Calculated properties

Task: estimate the r²SCAN result for Co3Mn in R-3m.
Answer: atomic volume 11.6 Å3/atom

Task: estimate the Boltzmann equation in r2SCAN+rVV10 result for BiCd2I4Sb in P2/m (temperature: 300).
Answer: average κ_L at 300 K (BTE, r2SCAN) 0.98 W m⁻¹ K⁻¹, smallest principal value of the lattice thermal conductivity tensor at 300 K from the Boltzmann transport equation with r²SCAN 0.27 W m⁻¹ K⁻¹, max-to-min anisotropy ratio of the phonon thermal conductivity at 300 K from r²SCAN BTE calculations 5.27, r2SCAN BTE mode-averaged phonon linewidth normalized by frequency at 300 K 5.33 % and wave-like tunneling fraction of the lattice thermal conductivity at 300 K from the Boltzmann transport equation with r2SCAN 11.36 %

Q: What does strained cells' stresses (r2SCAN+D4) give for CdI2Sb2 in R-3m (temperature: 900, bands: hse06, carriers: electrons, doping: 19)?
A: The input longitudinal modulus for the AMSET calculation is 31 GPa.

Task: estimate the r2SCAN+rVV10 result for AgBi9Mg4Sr9 in Pmc2_1.
Answer: enthalpy of formation -0.93 eV per atom

Q: What does PBEsol+U, of the electrons alone, at long wavelengths give for brannerite-type MnV2O6 in C2/m?
A: The refractive index anisotropy (Δn) is 0.303 and the refractive index n is 2.558.

Task: estimate the r²SCAN result for S3SnTa in Pnma.
Answer: density 5.83 g/cm3, E_compound − E_competing phases 63 meV/atom, cohesive energy E_c 4.87 eV per atom and density of states at the Fermi level 0.38 per eV per atom

Q: What does r2SCAN+U give for Gd2Bi2Ti3O12 in Pc?
A: The density is 7.44 g/cm3 and the E_compound − E_competing phases is -12 meV/atom.

Q: What does r²SCAN give for O3TiZr2 in P-62m?
A: The enthalpy of formation is -2.83 eV per atom.

Q: What does r2SCAN+rVV10 give for As4CdGa2Ge in I-4 (remark: without scattering by electrons)?
A: The lattice thermal conductivity along the a axis at 300 K from the Boltzmann transport equation with r2SCAN is 12.56 W m⁻¹ K⁻¹, the b-axis lattice thermal conductivity at 300 K from the Boltzmann transport equation with r2SCAN is 12.56 W m⁻¹ K⁻¹, the lattice thermal conductivity κ_L in the c direction at 300 K from the phonon BTE with the r2SCAN functional is 11.08 W m⁻¹ K⁻¹, the Tr(κ_L)/3 of the isotopically pure material at 300 K (BTE, r2SCAN functional) is 12.28 W m⁻¹ K⁻¹ and the κ_L along the highest-κ direction at 300 K (r2SCAN, BTE) is 12.56 W m⁻¹ K⁻¹.

Task: estimate the r²SCAN result for Al3N4Y in P6_3mc.
Answer: optical dielectric constant calculated with r2SCAN 4.90

Task: estimate the HSE result for AlO6Pb2Ta in Fm-3m.
Answer: calculated direct band gap 3.76 eV

Task: estimate the r2SCAN+U result for monoclinic FeO4P.
Answer: largest atom-resolved magnetic moment 3.90 Bohr magnetons, μ_0M 0.00 T and energetic preference for ferromagnetism over the lowest-lying alternative ordering -29 meV per magnetic atom
In experiments on FeO4P (Pnma), the ordered moment is 4.15 μB (for Fe, at 2 K, by neutron diffraction, on a powder).

Q: What does Boltzmann equation in PET-MAD, on a structure that the potential relaxed and DFT didn't give for Ca2O6SnTi in R3 (temperature: 300)?
A: The relative coherence contribution to the lattice thermal conductivity at 300 K (BTE, machine-learned potential) is 5.10 %, the MLIP-BTE ratio of four-phonon to total scattering for heat-conducting modes at T = 300 K is 3.0 %, the κ-weighted median phonon MFP (MLIP, BTE, 300 K) is 54.3 nm, the lattice contribution to the a-axis thermal conductivity at 300 K (MLFF + BTE) is 8.15 W m⁻¹ K⁻¹, the lattice thermal conductivity κ_b at 300 K from BTE calculations with an ML potential is 8.15 W m⁻¹ K⁻¹ and the c-axis lattice thermal conductivity at 300 K from the Boltzmann transport equation with a machine-learned potential is 6.95 W m⁻¹ K⁻¹.

Task: estimate the r²SCAN result for the (1 0 0) face of GaSe3Y4 in I4/mmm.
Answer: surface energy 0.67 J/m^2

Task: estimate the r²SCAN result for TiRu7O16 in Immm.
Answer: largest atom-resolved magnetic moment 0.91 Bohr magnetons, μ_0M 0.09 T and Fermi-level spin polarization magnitude 2 %

Task: estimate the r2SCAN+rVV10 result for LaMg2Bi2 in P-3m1.
Answer: enthalpy of formation -0.64 eV per atom